formula, symmetry, case, method, cell volume per atom [Å3/atom], measured
Al2InPAs2, I-4m2, -, GFN1-xTB (tight binding), 23.3, -
KLaTiNbO6, F-43m, -0.8% uniaxial strain along [111], DFT (PBEsol), 12.3, -
Al4ZnMgO8, Cm, -1.5% biaxial strain in the (001) plane, DFT (PBE), 9.9, -
HfTiZr2O8, I-42m, -, DFT (PBEsol), 10.8, -
orthorhombic tridymite (SiO2), C2221, -, non-SCC DFTB (tight binding), 13.9, volume 15.08 Å³/atom (diffraction)
PdPt3Ge2Si2, Pm, -, DFT (PBE), 16.1, -
RuMoSi, F-43m, -, PET-OMat-S (machine-learned potential), 16.3, -
ZnPbSe2, R-3m, -3.6% biaxial strain in the (0001) plane, revPBE+D3(BJ), 22.1, -